First-principles data

[PET-OMat-S (machine-learned potential)] Ga2NP (P3m1), +2.4% biaxial strain in the (10-10) plane: average volume per atom = 16.7 Å3/atom
[DFT (LDA)] NiAs-type MgTe (P63/mmc), +1.5% biaxial strain in the (11-20) plane: average volume per atom = 26.1 Å3/atom [expt.: unstrained MgTe (P63mc): volume 32.42 Å³/atom (diffraction)]
[DFT (r2SCAN)] HfCoGe2 (P4/nmm), +4.5% biaxial strain in the (110) plane: average volume per atom = 16.7 Å3/atom
[DFT (r2SCAN)] Sn4SiGe5 (Imm2), -2% biaxial strain in the (010) plane: average volume per atom = 26.5 Å3/atom
[r2SCAN+D3(BJ)-ATM] MgScSi2 (P4/mmm): average volume per atom = 16.7 Å3/atom
[DFT (LDA)] K4SeSO6 (P3m1): average volume per atom = 16.9 Å3/atom
[DFT (PBEsol)] Au2Ga2Te3Se (C2): average volume per atom = 28.1 Å3/atom
[PET-OMAD-S (machine-learned potential)] Mg4ZnCd3In4 (P-43m): average volume per atom = 23.9 Å3/atom
[DFT (PBEsol)] Ag2HgSnS4 (I-42m): average volume per atom = 23.9 Å3/atom
[hybrid DFT (HSE06)] AlTe (I4/mcm): average volume per atom = 27.8 Å3/atom
[DFT (PBEsol)] MgLaScCd (F-43m): average volume per atom = 25.6 Å3/atom
[r2SCAN0+SOC] In2GaPSb2 (Cm): average volume per atom = 29.0 Å3/atom